Simulation summary

## TaNbS4 in C2/m
MS-PBEl results
density of states within about 0.4 eV of the Fermi level: 0.620 states/eV per atom

## orthorhombic RuB2, Sb-for-Ru substitution, 1 in 8
AM05 results
density of states within about 0.4 eV of the Fermi level: 0.326 states/eV per atom

## Zr2TiSi2 in P4/mbm, (100) surface, 10.2 Å film
LDA results
density of states within about 0.2 eV of the Fermi level: 1.135 states/eV per atom

## PdCuGaO4 in Imma, neutral vacancy on the Ga sublattice, 28-atom cell
PBEsol0 results
remark: doubtful: the k-mesh, or the interpolation on it, may be too coarse
calculated widest gap near the Fermi level: 1.171 eV
calculated gap between filled and empty levels: 0.853 eV

## (101) Ti5Rh4Pt surface in P4/mmm, 8.6 Å film
r2SCAN+SOC results
work function: 3.82 eV

## Co3Si2Ge in P-3m1
r²SCAN results
energy of formation: -0.18 eV per atom

## ZnRe2O8 in P-3m1
r2SCAN+D3(BJ) results
lattice constant a: 5.733 Å
mean distance to the nearest neighbour: 1.762 Å
measured: a = 5.731 Å (single crystal, 295 K, single-crystal X-ray diffraction)

## Ba2SrCa in P4mm
HSE06 results
calculated band gap: 0.00 eV

## (11-20) AuCu5Sn6 surface in R-3, 10.8 Å film
r2SCAN+D3(BJ)-ATM+SOC results
work function: 4.49 eV

## YPd2Zn4 in P42/mnm
LDA results
density of states within about 0.4 eV of the Fermi level: 0.375 states/eV per atom

## VNi in P4/nmm, Co-for-Ni substitution, 1 in 16
r²SCAN results
lattice constant a: 2.942 Å
lattice constant c: 5.447 Å
mean distance from the doped site to its 14 nearest neighbours: 2.632 Å
change in volume per atom: -0.119 %

## (010) YSc2CuAl3Ge2 surface in Amm2, 5.9 Å film
PBEsol results
density of states within about 0.2 eV of the Fermi level: 0.304 states/eV per atom

## MgTeMoO6 in P2_12_12
r2SCAN+rVV10 results
energy of formation: -2.10 eV per atom

## As2O3 in C2
rev-vdW-DF2 results
mean distance from O to its 2 nearest neighbours: 1.824 Å

## SrMn2F6 in C2/m
PBEsol results
remark: not the ground state
shear modulus (Hill average): 17.47 GPa
Young's modulus (Hill average): 47.07 GPa
largest spin moment on one atom: 4.273 μB
Poisson's ratio (Hill average): 0.347
longitudinal speed of sound in a polycrystal: 4.494 km/s
transverse speed of sound in a polycrystal: 2.175 km/s

## Sn2Se3 in P-3m1
r2SCAN+D3(BJ) results
volume: 26.1 Å³ per atom

## SnGe7 in R3, As substituting for Ge (site 1 of 3), 1 in 28
r²SCAN results
lattice constant a: 10.19 Å
lattice constant c: 5.993 Å
mean distance from the doped site to its 4 nearest neighbours: 2.559 Å
change in volume per atom: 0.273 %

## SrGd2O4 in Fd-3m, K-for-Sr substitution, 1 in 4
PBEsol results
calculated widest gap near the Fermi level: 3.087 eV
calculated gap between filled and empty levels: 0.000 eV

## NbWRu2O8 in Pmmm, neutral Ru vacancy (site 2 of 2), 36-atom cell
HLE17 results
density of states within about 0.4 eV of the Fermi level: 0.601 states/eV per atom

## Mg2CuTeO6 in P1, neutral vacancy on the Mg sublattice (6-fold site), 30-atom cell
PBEsol+U results
largest spin moment on one atom: 0.788 μB

## (110) SrY3In2 surface in Pmc2_1, 4.7 Å film
HSE06 results
density of states within about 0.2 eV of the Fermi level: 0.826 states/eV per atom

## Nb3In in P4/mmm, neutral vacancy on the Nb sublattice (14-fold site), 32-atom cell, Nb-rich
r2SCAN+D3(BJ) results
defect formation energy: 3.17 eV

## Mn2CoO6 in C2/m
rVV10 results
remark: not the ground state
energy of formation: -1.52 eV per atom

## (101) SrLa3Zn2 surface in P4/mmm, 7.2 Å film
HSE06 results
work function: 2.85 eV